Simulation summary

Y6ScGaN8 (C2/m) by PBE → calculated smallest direct gap 0.688 eV
TiO₂ (P4₂/nmc, no. 137) by HSE06 → calculated smallest direct gap 4.059 eV [measured: TiO2 (anatase, I41/amd): smallest direct gap 3.98 eV (experiment quoted from earlier work)]
PbSi2C3 (Imm2), +2.4% uniaxial strain along [010], other dimensions held by mBJ → calculated smallest direct gap 1.000 eV
TaO₂F (P4/mmm, no. 123) by r²SCAN → calculated smallest direct gap 2.966 eV [measured: TaO2F (Pm-3m): optical gap 4.1 eV (powder, diffuse reflectance)]
LiSbO₂ (Pmma, no. 51), +3% biaxial strain in the (001) plane, other dimensions held by HSE06@PBE → calculated smallest direct gap 3.020 eV
TiGeO4 (Cmmm) by PBE0 → calculated smallest direct gap 3.495 eV
PbCaO₂ (Pmma, no. 51) by PBEsol → calculated smallest direct gap 1.337 eV
GeZr3O8 (C222), on the lattice of HfZr3O8 by HSEsol → calculated smallest direct gap 4.770 eV
TaPb₂AlO₆ (Fm3̄m, no. 225) by r²SCAN → calculated smallest direct gap 3.216 eV
BiSbSe₂Br₂ (P2₁/m, no. 11) by HSE06 → calculated smallest direct gap 2.110 eV
Sr2AlNbO6 (I4/m) by revTPSS → calculated smallest direct gap 2.866 eV
VNbO₅ (Cm, no. 8), +6.75% shear strain between [010] and [100] by HSE06 → calculated smallest direct gap 3.319 eV
ordered MgBr₁.₅I₀.₅ (P3m1, no. 156), at 2 GPa by HSE06@PBE → calculated smallest direct gap 4.046 eV
Ruddlesden-Popper Sr2TiO4 (I4/mmm) by r²SCAN → calculated smallest direct gap 2.591 eV
TaLaO₄ (P4̄m2, no. 115), on the lattice of LuTaO4 by AM05 → calculated smallest direct gap 1.499 eV
rutile SnO2 (P42/mnm) by HSE06@PBE → calculated smallest direct gap 2.752 eV [measured: band gap 3.6 eV (bulk)]
hexagonal GeSb₄Te₇ (P3̄m1, no. 164) by PBE0@PBE (remark: doubtful: the step to a band edge, which was taken from another method's bands, may not hold here) → calculated smallest direct gap 0.709 eV
ordered Ga₀.₄Al₀.₆P₀.₈As₀.₂ (Imm2, no. 44) by PBEsol+D3(BJ) → calculated smallest direct gap 1.444 eV
Al₃P₂As (P3m1, no. 156), on the lattice of Ga3P2As by PBEsol → calculated smallest direct gap 2.413 eV
BiRbNa₂I₆ (Fm3̄m, no. 225) by PBE → calculated smallest direct gap 2.405 eV
YScN₂ (P4/mmm, no. 123) by PBE (remark: doubtful: the gap is so narrow that the bands may be crossed or inverted) → calculated smallest direct gap 0.078 eV
SnTiBa₂O₆ (P4/mmm, no. 123), -1% biaxial strain in the (110) plane by LDA → calculated smallest direct gap 2.003 eV
zincblende Si₀.₅Ge₀.₅ by GW (G₀W₀@PBEsol) → calculated smallest direct gap 2.708 eV
alpha-Ga₂O₃ by mBJ → calculated smallest direct gap 5.087 eV [measured: smallest direct gap 5.3 eV (α (corundum))]